According to HSE06, SrNiCl6 (space group R-3m) (remark: doubtful: it relaxed to a cell whose proportions differ from the given one's by over 8%) has an elastic constant C13 of 6.60 GPa, an elastic constant C33 of 66.19 GPa, an elastic constant C44 of 5.45 GPa, a Hill-averaged Poisson ratio of 0.263, a longitudinal wave velocity of the polycrystalline aggregate of 2.175 km/s and a transverse wave speed c_T in a polycrystalline solid of 1.234 km/s.
At the mTASK level, rhombohedral B2FeO6Y (space group R-3) (remark: not the ground state) shows a net spin moment of 0.5 μB per atom.
At the HSE06+D3(BJ) level, TaMoSe3Te (space group P3m1) shows a theoretical electronic band gap of 0.0 eV.
According to r2SCAN, tetragonal CoNiPt2 (space group P4/mmm) (remark: doubtful: the cell and its end members may not have kept one structure) has a mixing energy relative to Ni3Co and Pt3Co in the Pm-3m structure of -59.30 meV atom⁻¹.
At the PET-OMat-S (machine-learned potential) level, tetragonal AlHf2 (space group I4/mcm) (constrained to the Hf2Si lattice) shows a minimum optical phonon frequency ω_min at the Γ point (imaginary modes negative) of 69.35 cm-1.
According to HSE06, orthorhombic Ga2SeTe2 (space group Imm2) (+1% equibiaxial strain in (001)) has a theoretical E_g (direct) of 1.904 eV. In experiments on unstrained Ga2SeTe2 (defect zincblende, vacancies without long-range order, F-43m), the band gap is 1.27 eV (optical transmission and reflectance).
At the DD-RSH-CAM level, trigonal CN4Ti2 (space group P-3m1) shows a theoretical E_g (direct) of 2.962 eV.
According to PBEsol, InAl5N6 (space group P31m) has a minimum optical phonon frequency ω_min at the Γ point (imaginary modes negative) of 168.2 cm-1, a lattice thermal conductivity at room temperature, averaged over x, y and z of 76.96 W/(m K), a c-axis κ_lat at room temperature of 81.94 W/(m K) and an average κ_L at room temperature (isotopically pure) of 77.18 W/(m K).
According to LDA, Hf2Pt2GeSn (space group R3m) has a harmonic mean of the directional hole effective masses of 0.366 m0.
At the r2SCAN level, monoclinic TaV10Zr (space group C2/m) shows an electronic DOS in a window of about ±0.4 eV centered on the Fermi energy of 1.558 states/eV per atom.
At the optPBE-vdW level, SrIrCoSi2 (space group I-4m2) shows an electronic DOS in a window of about ±0.2 eV centered on the Fermi energy of 0.360 states/eV per atom.
According to PET-OMat-S (machine-learned potential), orthorhombic ordered Ga1.5Al0.5PN (space group Pmm2) has a volume per atom of 16 Å³ per atom.